## EuSrHfZrO6 [#216]
r2SCAN meta-GGA results
largest atomic spin magnetic moment: 6.593 μ_B

## CoF2 [P42/mnm], -2.4% biaxial strain in the (001) plane
DFT (PBE) results
largest atomic spin magnetic moment: 2.587 μ_B
E_strained − E_unstrained: 7.020 meV/atom
average in-plane normal stress (+ tensile, − compressive): -3.531 GPa
experimental value: unstrained CoF2 (P42/mnm): ordered moment = 2.57 μB (for Co, at a low temperature)

## Mn5Cr6VO16 [#1]
PBE+U results
largest atomic spin magnetic moment: 4.570 μ_B

## CdCl2-type NiCl2 [#166], -1% biaxial strain in the (0001) plane
LDA (VWN) results
largest atomic spin magnetic moment: 1.410 μ_B
experimental value: unstrained NiCl2 (CdCl2 type, R-3m): ordered moment = 2.11 μB (for Ni)

## FeCl3 [#221]
DFT (PBEsol) results
largest atomic spin magnetic moment: 3.528 μ_B
experimental value: FeCl3 (R-3): ordered moment = 4.3 μB (for Fe, 4.2 K, neutron diffraction)

## weberite-type Na2NiAlF7, +3.6% shear strain between [100] and [001]
HSE06 hybrid DFT results
largest atomic spin magnetic moment: 1.759 μ_B
experimental value: unstrained Na2NiAlF7 (phase not stated): ordered moment = 1.1 μB (for Ni, 4.2 K, neutron diffraction)

## LiAgNi2O4 [#194]
r2SCAN meta-GGA results
largest atomic spin magnetic moment: 1.070 μ_B

## Sr2Lu2Mn4O11 [#65]
PBE+U results
largest atomic spin magnetic moment: 3.830 μ_B

## Ba2Y2Ni4O11 [#65]
PBE+U results
largest atomic spin magnetic moment: 1.440 μ_B

## Nb8V2Ge7 [#162]
DFT (PBE) results
largest atomic spin magnetic moment: 0.000 μ_B

## Gd5Mn2C6 [#166]
PBE+U results
largest atomic spin magnetic moment: 7.050 μ_B

## NaCdCoF6 [P321]
PBE+U results
largest atomic spin magnetic moment: 3.270 μ_B

## Na3GdBr6 [R3]
DFT (PBE) results
largest atomic spin magnetic moment: 6.765 μ_B

## MnCu2Hf2F14 [P1]
PBE+U results
largest atomic spin magnetic moment: 4.630 μ_B

## CdCo7O8 [#8]
PBE+U results
largest atomic spin magnetic moment: 2.650 μ_B

## Mn6SbCoO12 [P1]
r2SCAN meta-GGA results
largest atomic spin magnetic moment: 3.880 μ_B